Computed values

Q: What does r²SCAN give for GdLiMg₇O₁₆Sr₇ (#6)?
A: The rigidity modulus is 66 GPa and the elastic modulus is 166 GPa.

Task: estimate the r²SCAN result for CaAlBO4 (P21).
Answer: D_calc 2.94 g/cm3 and crystal binding energy relative to isolated atoms 6.40 eV/atom

Task: estimate the r²SCAN result for the (310) surface of Y4GaZrS4 (I4/m) (remark: on (310), N next to Y, H to Ga and Y).
Answer: activation barrier E_a for dissociative adsorption of NH₃(g) calculated with the r2SCAN functional 0.13 eV, E_a(NH₃* dissociation, r2SCAN) 1.06 eV and TS energy for NH₃ bond scission calculated with the r2SCAN meta-GGA 0.13 eV

Task: estimate the HSE06 result for SmAgTe2 (P21/c) (remark: 4f levels left out).
Answer: calculated band gap 1.34 eV

Q: What does r²SCAN give for KN₁₂NaSr₄Ta₂Ti₄ (#129)?
A: The ΔH_f is -1.41 eV/atom.

Task: estimate the r²SCAN+rVV10 result for C₄₈La₉O₈ (#164).
Answer: largest local moment 0.40 μ_B, spontaneous magnetization 0.07 T and absolute spin polarisation at the Fermi level 8 %

Task: estimate the r²SCAN result for La₂O₉W₂ (#14).
Answer: incompressibility 119 GPa

Q: What does r²SCAN+rVV10 give for MoZn₁₅ (#187)?
A: The ΔH_f is 0.03 eV/atom.

Task: estimate the r²SCAN result for BaO₆Te₂ (#63).
Answer: mean atomic volume 14.7 Å³ per atom

Q: What does r²SCAN give for BaHf₁₂S₈ (#11)?
A: The surface energy for the energetically favored orientation and termination is 0.72 J m⁻².

Q: What does r²SCAN+U give for Cu₂F₂KLiO₁₀Si₄ (#2)?
A: The incompressibility is 74 GPa.

Task: estimate the r²SCAN result for AlLaO₆Te (#163).
Answer: mean atomic volume 13.0 Å³ per atom

Task: estimate the HSE06 result for K2BaGe4B14N14 (P3).
Answer: calculated band gap 1.68 eV

Q: What does r²SCAN give for Ba2SrLaRu2Nb2O12 (P42/nnm)?
A: The ΔH_f is -2.74 eV/atom.

Q: What does r²SCAN+rVV10 give for the (01-11) surface plane of BiNa₆S₂ (#164)?
A: The E_surf is 0.30 J m⁻².

Q: What does r²SCAN give for barium ruthenate (#194)?
A: The largest local moment is 0.65 μ_B, the spontaneous magnetization is 0.00 T and the lowest energy among non-FM spin configurations, referenced to FM is -19 meV per magnetic atom.
Experiment gives BaRuO3 (3C cubic perovskite, Pm-3m) a saturation moment per atom of 0.16 μB.

Task: estimate the r²SCAN result for GaMo₆N₂Ni₃ (#4).
Answer: D_calc 9.55 g/cm3, energy relative to competing phases 26 meV atom⁻¹, crystal binding energy relative to isolated atoms 5.29 eV/atom and Fermi-level density of states 0.51 per eV per atom

Q: What does r²SCAN+rVV10 give for NiPdTe₃ (#186) (nonmagnetic calculation)?
A: The D_calc is 8.26 g/cm3, the crystal binding energy relative to isolated atoms is 3.64 eV/atom and the Fermi-level density of states is 0.619 per eV per atom.

Q: What does r²SCAN+rVV10 give for Tb3AlBr3 (Pm-3m)?
A: The ΔH_f is -1.37 eV/atom.

Q: What does HSE06 give for Br₂Cl₂Cs₂Mg (#139)?
A: The calculated minimum direct energy gap is 5.60 eV.

Q: What does r²SCAN give for La3BiO6 (Ia-3)?
A: The rigidity modulus is 41 GPa and the elastic modulus is 110 GPa.

Task: estimate the r²SCAN result for the (0001) surface plane of ilmenite-type MnNiO₃.
Answer: valence band maximum below the vacuum level 5.39 eV

Task: estimate the r²SCAN result for Ac2CdAs4 (P21).
Answer: mean atomic volume 27.9 Å³ per atom

Task: estimate the r²SCAN result for N₄O₂Ti₉ (#165).
Answer: ΔH_f -1.85 eV/atom

Task: estimate the r²SCAN result for Al₉Ir₃Lu₂ (#63).
Answer: average vacancy-set energy 2.37 eV

Task: estimate the r²SCAN result for Ca₂LiOs₃ (#194).
Answer: mean atomic volume 18.0 Å³ per atom

Task: estimate the HSE06 result for As₂Li₃Mg₃Sb (#44).
Answer: calculated minimum direct energy gap 1.71 eV and calculated energy gap including spin-orbit interaction 1.55 eV

Q: What does HSE06 give for orthorhombic-I ZrO2 (Pbca)?
A: The calculated band gap is 5.17 eV.
As measured, ZrO2 (phase not stated) has a band gap of 5.8 eV (indirect).

Q: What does r²SCAN give for the (001) surface plane of Cu₅PdSe₄ (#81) (slab: large)?
A: The DFT-r2SCAN adsorption energy of atomic hydrogen is 0.27 eV, the CO adsorption energy (r2SCAN) is -0.96 eV and the r²SCAN adsorption energy difference ΔE_H − ΔE_CO is 1.23 eV.

Q: What does r²SCAN give for the (001) surface plane of SiW (#123)?
A: The E_surf is 2.41 J m⁻².

Task: estimate the r²SCAN result for Co₂ScSi₂Zr (#11).
Answer: incompressibility 148 GPa

Task: estimate the r²SCAN+rVV10 result for CsNdSe2 (R-3m).
Answer: ΔH_f -2.03 eV/atom